compound  symmetry  system  experiment  functional  remark  cell volume per atom [Å³ per atom]
BaMgZrSe4  P4/nbm  +0.8% biaxial strain in the (001) plane  -  HSE06  -  33.1
CoPd5  P-62m  +0.75% biaxial strain in the (10-10) plane  -  PET-OMat-S (machine-learned potential)  -  14.9
Sn5Ge4Si  I-4  -  -  LDA  -  27.0
ZrSSe  P21/m  -  -  HSE06+D3  -  24.7
SrNi3ZnAl  P2/m  -  -  HSE06  -  15.9
NaLaVO4  P4/nmm  -0.75% uniaxial strain along [001]  -  r2SCAN  not the ground state  12.8
Li2Ga2S3Se  C2  -  -  PET-OMat-S+D3(BJ) (machine-learned potential)  -  20.2
LiVSe3  Cm  -  -  r2SCAN+D3(BJ)-ATM  -  24.9
TiPd  P21/m  -  TiPd (Pm-3m): volume 16.08 Å³/atom (diffraction)  PBEsol  -  15.1
V4WC4  I4/m  -  -  HSEsol+SOC  -  9.6
Ag2CdSiSe4  I-42m  +1% uniaxial strain along [001]  -  rMS-RPBEl  -  26.3
3R-LaCuO2  -  -  volume 18.10 Å³/atom (diffraction)  SCAN+rVV10  -  17.8
Ta2W2Nb  C2/m  -  -  r2SCAN+SOC  -  17.0
SiP  P-3m1  +2% biaxial strain in the (0001) plane  unstrained SiP (Cmc21): volume 20.64 Å³/atom (293 K, diffraction)  rev-vdW-DF2  -  20.7
CoNi2IrAl4  Pmmm  -  -  vdW-DF-C09  -  12.3
SrAg2Se2  P-3m1  -  -  revTPSS  -  24.5
L12 Pt3Sn  -  +1% biaxial strain in the (001) plane  unstrained Pt3Sn (Pm-3m): volume 16.00 Å³/atom (diffraction)  HSE06  -  16.3
BiSAt  P21/m  -  -  HSE06  -  40.0
LaPtSi  I41md  -  -  PBEsol  -  21.6
Hg2MgSeTe2  Cm  -  -  r2SCAN  -  32.7
Ge5SiC2  R3m  -  -  LDA  -  16.0
Na3Sr3AsSb2  P-62m  -  -  r2SCAN  -  30.4
Be2SSe  P-4m2  at 1.5 GPa  -  r2SCAN  -  15.6
InGa4P3Sb2  R3m  -  -  SG4  -  24.3
Nb2CuAl3  R-3m  -  -  r2SCAN  -  15.1
Hf2Te  I4/mmm  -  -  AM05  -  21.2
SnGeSSe  Pmmn  at 1 GPa  -  optB88-vdW  -  24.7
In2AlP2As  I-4m2  -  -  GFN1-xTB (tight binding)  -  24.8
CoPt3  C2/m  +2.4% biaxial strain in the (001) plane  unstrained CoPt3 (Pm-3m): volume 14.06 Å³/atom (diffraction)  PET-OMat-S (machine-learned potential)  -  15.0
O1-NiO2  P-3m1  -  -  SevenNet-0+D3(BJ) (machine-learned potential)  -  9.7
NbCr2C2N  Amm2  -  -  HSE06  -  8.9
Sr4YSc7O16  Pm  -  -  PBEsol  -  12.5